compound; space group; case; lab value; theory; remark; result
gallium(II) sulfide; -; 2D form, uniaxially strained in-plane by +1.5%, normal to a shortest lattice vector; -; GGA-PBE; -; "mean distance to the nearest neighbour 2.374 Å; height between the outermost atoms 4.651 Å; shortest distance from S to its first shell of neighbours 2.374 Å; longest distance from S to its first shell of neighbours 2.385 Å; transverse strain in the plane -0.343 %"
PdNiGeSi; P21/m, No. 11; -; -; r2SCAN meta-GGA; -; density of states within about 0.2 eV of the Fermi level 0.351 states/eV per atom
RuCoAl2; P21, No. 4; -; -; r2SCAN meta-GGA; -; density of states within about 0.2 eV of the Fermi level 0.621 states/eV per atom
divanadium pentasulfide; P2/m, No. 10; at p = 1.5 GPa; -; GGA-PBE; -; net moment 0.1 μB/atom
low quartz (silicon dioxide); -; (0001)-plane biaxial strain: +2%, cell clamped out of plane; unstrained SiO2 (P42/mnm): optical gap 8.75 eV (single crystal, 290 K, optical absorption threshold); mBJ; -; theoretical smallest direct gap 8.576 eV
antifluorite K2Se; Fm-3m; -; -; WC; without LO-TO splitting; top optical phonon 120 cm-1
MnNi2; I4/mmm, No. 139; -; -; MEAM (force field); not the ground state; bulk modulus 167 GPa
LaYAl2O6; P4/mmm; -; -; GGA-PBE; -; theoretical smallest direct gap 3.269 eV
NbW3S8; -; 2D form, uniaxial ε = +1.2% along the shortest lattice translation; -; r2SCAN meta-GGA; -; density of states within about 0.2 eV of the Fermi level 0.269 states/eV per atom
hafnium germanate; P-4m2, No. 115; -; -; HSE06 hybrid DFT; -; theoretical band gap 2.5 eV
Zr4InAlN2; P-6m2; +2% biaxial strain in the (0001) plane, other dimensions held; -; GGA-PBEsol; -; "mean distance to the nearest neighbour 2.472 Å; shortest distance from Al to its first shell of neighbours 3.003 Å; longest distance from Al to its first shell of neighbours 3.311 Å"
Sn4S3SeTe4; P3m1, No. 156; shear strain of +5.4% between the [11-20] and [1-100] directions; -; PBE+D3(BJ); -; "mean distance to the nearest neighbour 2.748 Å; shortest distance from Te to its first shell of neighbours 2.923 Å; longest distance from Te to its first shell of neighbours 2.947 Å"
HfZrGe2; P4/mmm, No. 123; -; -; DFT-LDA; -; volume 19 Å³/atom
In5PSb4; R3m; -2.25% uniaxial strain along [0001]; -; GGA-PBE; -; theoretical band gap 0.0 eV
TaHf3Si3Ge; Pm; -; -; vdW-DF-cx; -; volume 17 Å³/atom
W2Mo2S5Se3; P3m1, No. 156; +1.2% (0001) biaxial strain; -; rVV10; without LO-TO splitting; top optical phonon 413 cm-1
HgAu2N; P4/mmm, No. 123; -; -; DFT-LDA; -; "density of states at the Fermi level 0.218 states/eV per atom; mean Fermi velocity 5.788 10⁵ m/s"
KScTi2O6; I-42m, No. 121; -; -; MACE-MPA-0 (machine-learned potential); without LO-TO splitting; top optical phonon 774 cm-1
CdPbSe2; P3m1, No. 156; -; -; HSE06 hybrid DFT; -; theoretical band gap 1.5 eV
BeVN2; P63/mmc, No. 194; -; -; MACE-MPA-0 (machine-learned potential); without LO-TO splitting; top optical phonon 652 cm-1
Cs2LiSbI6; Fm-3m, No. 225; at p = 3 GPa; -; r2SCAN meta-GGA; -; theoretical smallest direct gap 2.468 eV
Sn2CGe; P-4m2; -; -; GGA-PBEsol; -; "transverse speed of sound in a polycrystal 2.537 km/s; elastic Debye temperature 302.1 K"
BaAg2As2; I4/mmm, No. 139; [100] axis strained uniaxially by +3%; -; GGA-PBEsol; -; theoretical band gap 0.0 eV
ZrTaC2; Imma, No. 74; -; -; MACE-MPA-0 (machine-learned potential); -; volume 12 Å³/atom